Computed values

Formula  Space group  System  Functional  Remark  Result  experimental value
ordered Sc0.5Ga0.5N  R-3m  -  SevenNet-0 (machine-learned potential)  -  c44 86.04 GPa  -
h-BN  P6_3/mmc  +0.75% biaxial strain in the (0001) plane  GW (G₀W₀@PBE)  -  calculated direct gap E_g,dir 4.870 eV  BN (hexagonal (layered), P63/mmc): smallest direct gap = 6.42 eV (film, 300 K, photocurrent excitation spectroscopy)
Tl4AsF  R-3m  +1% uniaxial strain along [11-20]  PBE  doubtful  D(E) averaged from about 0.2 eV below to about 0.2 eV above E_F 0.370 states/eV per atom  -
matlockite-type SrFCl  -  -  PBE0@PBE  -  calculated direct gap E_g,dir 8.142 eV  -
Sc3In3GaN7  R3m  +2.25% biaxial strain in the (0001) plane, other dimensions held  PBEsol  -  average nearest-neighbour interatomic distance 2.276 Å; minimum distance from Ga to its nearest neighbors 2.218 Å; longest Ga–X distance (X = first-shell neighbor) 2.222 Å  -
Si5C3Ge2  R3m  +3% biaxial strain in the (0001) plane, other dimensions held  PBE  doubtful  energy difference ΔE with respect to the unstrained lattice 18.56 meV per atom  -
ordered ZnTe0.25Se0.75  P-43m  -  PBE  -  lattice constant a 5.851 Å; ρ 5.189 g/cc; average nearest-neighbour interatomic distance 2.520 Å; minimum distance from Te to its nearest neighbors 2.620 Å; longest Te–X distance (X = first-shell neighbor) 2.620 Å  -
Mg8S4Se3Te  P3m1  +2.25% biaxial strain in the (0001) plane  r²SCAN  -  average volume per atom 25.8 Å³ per atom  -
AgHg2GaS4  Pmn2_1  -  r²SCAN  -  effective mass of electrons 0.09 m₀  -
L12 YAl3  -  -  LDA  -  D(E) averaged from about 0.2 eV below to about 0.2 eV above E_F 0.324 states/eV per atom  -
CuO  P42/mmc  +3% shear strain between [110] and [001]  PBEsol  -  D(E) averaged from about 0.2 eV below to about 0.2 eV above E_F 0.546 states/eV per atom; ⟨v_F⟩ 3.028 10⁵ m/s; energy difference ΔE with respect to the unstrained lattice 0.039 meV per atom; shear stress τ 0.034 GPa  -
BaCo2SbBi  P4/nmm  -  PBE  -  average volume per atom 22.8 Å³ per atom  -
zincblende CuCl  F-43m  +3% uniaxial strain along [110]  PBE  -  energy difference ΔE with respect to the unstrained lattice 1.731 meV per atom; uniaxial stress (tension positive) 1.038 GPa  -
Cd3Mg4S4Se3  R3m  -2.4% biaxial strain in the (11-20) plane  LDA  -  calculated E_gap 1.22 eV  -
CdZn3S4  P3m1  -  Stillinger-Weber (force field)  -  lowest zone-center optical phonon frequency (negative if imaginary) 58.21 cm^-1  -
BePbSTe  R3m  -1.2% uniaxial strain along [11-20]  rev-vdW-DF2  -  avg. transverse strain ε_T 0.693 %  -